calcium tungstate (CaWO₄) (No. 88) by PET-OMAD-S (machine-learned potential) => VRH shear modulus G 27.54 GPa, E_Hill 74.26 GPa, second-order elastic constant C11 141.5 GPa, second-order elastic constant C12 69.89 GPa, second-order elastic constant C13 46.76 GPa, second-order elastic constant C33 127.8 GPa [experiment: shear modulus = 37.18 GPa (tetragonal, 295 K, Hill average of measured adiabatic single-crystal elastic constants), Young's modulus = 96 GPa, C11 = 150.6 GPa (4.2 K, ultrasound velocities), C12 = 61 GPa (scheelite, single crystal, 298 K), C13 = 50.4 GPa (single crystal, 293 K), C33 = 125 GPa (scheelite, single crystal, 298 K)]
Nb₂Ta₂Zr (No. 12) by PET-OMAD-S (machine-learned potential) => VRH shear modulus G 22.17 GPa, E_Hill 63.17 GPa, Poisson's ratio (Hill) 0.424, longitudinal sound speed in the polycrystalline material 3.816 km/s, isotropic aggregate VS 1.383 km/s, Debye temperature from elastic constants 177.4 K
CrI₆Na₂Sn (No. 146) by MACE-MPA-0 (machine-learned potential) => VRH shear modulus G 7.84 GPa, E_Hill 20.54 GPa, second-order elastic constant C11 27.66 GPa, second-order elastic constant C12 12.18 GPa, second-order elastic constant C13 13.54 GPa, second-order elastic constant C33 28.58 GPa
BaGe₆Ir₂Sr (No. 38) by PET-OMAD-S (machine-learned potential) => VRH shear modulus G 33.49 GPa, E_Hill 89.18 GPa, highest Γ-point phonon frequency of the simulation cell 248.7 cm⁻¹, alloy formation enthalpy from the I4mm parent compounds BaIrGe₃ and SrIrGe₃ 1.915 meV/atom, Poisson's ratio (Hill) 0.331, longitudinal sound speed in the polycrystalline material 3.945 km/s
HfN₄Nb₃ (No. 25) by MACE-MPA-0 (machine-learned potential) => VRH shear modulus G 172.6 GPa, E_Hill 442.6 GPa, Poisson's ratio (Hill) 0.282, longitudinal sound speed in the polycrystalline material 7.663 km/s, isotropic aggregate VS 4.220 km/s, Debye temperature from elastic constants 629.8 K
Mo2AuC (R-3m) by MACE-MPA-0 (machine-learned potential) => VRH shear modulus G 56.79 GPa, E_Hill 150.6 GPa, second-order elastic constant C11 210.9 GPa, second-order elastic constant C12 92.87 GPa, second-order elastic constant C13 112.7 GPa, second-order elastic constant C33 246.5 GPa
Al₃C₃La (No. 194) by PET-MAD-S 1.6 (machine-learned potential) => VRH shear modulus G 114.4 GPa, E_Hill 269.4 GPa, second-order elastic constant C11 286.1 GPa, second-order elastic constant C12 63.57 GPa, second-order elastic constant C13 63.82 GPa, second-order elastic constant C33 299.5 GPa
lithium gallium telluride (LiGaTe₂) (No. 115) by PET-MAD-S 1.6+D3(BJ) (machine-learned potential) => VRH shear modulus G 15.82 GPa, E_Hill 40.73 GPa, second-order elastic constant C11 70.43 GPa, second-order elastic constant C12 8.87 GPa, second-order elastic constant C13 21.26 GPa, second-order elastic constant C33 45.50 GPa
Bi₃GaMn₂ (No. 115) by PET-OMat-S (machine-learned potential) => VRH shear modulus G 7.75 GPa, E_Hill 22.28 GPa, second-order elastic constant C11 63.13 GPa, second-order elastic constant C12 61.28 GPa, second-order elastic constant C13 44.79 GPa, second-order elastic constant C33 113.1 GPa
Hg₃SeTe₅Zn₃ (No. 25) by Stillinger-Weber (force field) => VRH shear modulus G 17.51 GPa, E_Hill 46.92 GPa, Poisson's ratio (Hill) 0.340, longitudinal sound speed in the polycrystalline material 3.209 km/s, isotropic aggregate VS 1.582 km/s, Debye temperature from elastic constants 170.3 K
AgLaOSe (No. 129) by MACE-MPA-0 (machine-learned potential) => VRH shear modulus G 31.50 GPa, E_Hill 81.92 GPa, second-order elastic constant C11 134.5 GPa, second-order elastic constant C12 49.76 GPa, second-order elastic constant C13 46.90 GPa, second-order elastic constant C33 80.26 GPa
NiSiZr (No. 74) by SevenNet-l3i5 (machine-learned potential) => VRH shear modulus G 73.96 GPa, E_Hill 191.7 GPa, Poisson's ratio (Hill) 0.296, longitudinal sound speed in the polycrystalline material 6.082 km/s, isotropic aggregate VS 3.273 km/s, Debye temperature from elastic constants 448.5 K
H₄Hf₂SSe₃ (No. 8) by HSE06+D3(BJ) => VRH shear modulus G 14.99 GPa, E_Hill 35.89 GPa, Poisson's ratio (Hill) 0.197, longitudinal sound speed in the polycrystalline material 2.718 km/s, isotropic aggregate VS 1.669 km/s, Debye temperature from elastic constants 204.0 K
Pd₅SbY (No. 123) by SevenNet-0 (machine-learned potential) => VRH shear modulus G 26.76 GPa, E_Hill 75.15 GPa, second-order elastic constant C11 149.6 GPa, second-order elastic constant C12 116.0 GPa, second-order elastic constant C13 121.0 GPa, second-order elastic constant C33 163.3 GPa
Ag2HgSnS2TeSe (P1) by GGA-PBEsol => VRH shear modulus G 13.94 GPa, E_Hill 38.24 GPa, highest Γ-point phonon frequency of the simulation cell 314.3 cm⁻¹, alloy formation enthalpy from the C2 parent compounds Ag₂HgSnS₂Se₂ and Ag₂HgSnS₂Te₂ 2.498 meV/atom, Poisson's ratio (Hill) 0.372, longitudinal sound speed in the polycrystalline material 3.299 km/s
MoSiTa₂ (No. 40) by GGA-PBEsol => VRH shear modulus G 123.9 GPa, E_Hill 315.5 GPa, Poisson's ratio (Hill) 0.273, longitudinal sound speed in the polycrystalline material 5.543 km/s, isotropic aggregate VS 3.096 km/s, Debye temperature from elastic constants 410.6 K